Meep, on r2SCAN+rVV10 with the gap of HSE06 predicts that Ba3Se4 (barium selenide) (space group C2/m) has a wire-grid polarisation extinction ratio for 193 nm light of 34.4 dB and a transmission of the wire grid at 193 nm of 22 %.
HSE06 predicts that CaLu2O4 (calcium lutetium oxide) (space group P2/m) has an optical dielectric constant of 3.35, a lowest zone-center optical phonon frequency of 47 cm-1 and a wavenumber of the highest vibrational mode at the Brillouin zone center with TO–LO splitting of 585 cm-1.
r2SCAN gives Mn2Al3Ge (manganese aluminum germanide) (space group C2) a net spin moment of 0.00 μB/atom.
r2SCAN predicts that ordered Ga0.25Al0.75As (space group I-42m) has a net spin moment of 0.00 μB/atom.
r2SCAN+rVV10 predicts that GaAsHI (space group P3m1) has a calculated Kane energy at the minimum direct band gap of 2.15 eV.
MPB, on r2SCAN with the gap of HSE06 gives ZnCu2SiTe2S2 (space group C2) a minimum pitch between two waveguides at 1310 nm of 1097 nm.
r2SCAN gives the (110) surface of BaIr2Be2 intermetallic (space group Fddd) an E_surf of 1.32 J/m^2.
r2SCAN+rVV10 gives PbBiHfO4Cl (space group P21/c) a shear modulus G of 36 GPa and a Young's modulus E of 90 GPa.
PBEsol predicts that the (110) surface of WV2Bi2Cs2O12 (space group C2/c) has an E_surf of 0.29 J/m^2.
r2SCAN gives palladinite (palladium oxide) a net spin moment of 0.00 μB/atom.
r2SCAN predicts that Mg2BaSi2O7 (space group Cmcm) has a percentage of the positive CTE contribution offset by negative-Grüneisen modes at 300 K (r2SCAN) of 108 %, a r²SCAN coefficient of thermal expansion along the direction of lowest expansion at 300 K of -30.4 10⁻⁶/K, a r2SCAN linear thermal expansion coefficient (LTEC) along the direction of maximum expansion at 300 K of 23.2 10⁻⁶/K, a difference between the largest and smallest axial coefficients of thermal expansion at 300 K from r2SCAN of 53.5 10⁻⁶/K and a thermal expansion coefficient along the axis of lowest expansion at 300 K calculated with r2SCAN of -30.4 10⁻⁶/K.
r2SCAN predicts that PdNiCs4SbP3 (space group Amm2) has a calculated lowest direct bandgap of 0.64 eV.
In the lab, BP (F-43m) shows a smallest direct gap of 4.25 eV (film, photo- and electroreflectance). G0W0@r2SCAN gives zinc-blende boron phosphide (start: r²SCAN) a smallest direct quasiparticle gap from G0W0 on top of r2SCAN of 4.52 eV and a ΔEg (direct minus fundamental, G0W0 from r²SCAN) of 2.38 eV.
r2SCAN predicts that the (110) surface of YTaB4 (space group Pbam) has an E_surf of 2.56 J/m^2.
r2SCAN gives Bi2MnTiO6 (space group R3) a net spin moment of 0.00 μB/atom.
r2SCAN with independent particles and HSE06's gap, at long wavelengths gives Ga2Se5 (gallium selenide) (space group I4/m) a zero-frequency birefringence at the independent-particle level of 0.739 and an independent-particle refractive index in the long-wavelength limit of 3.26.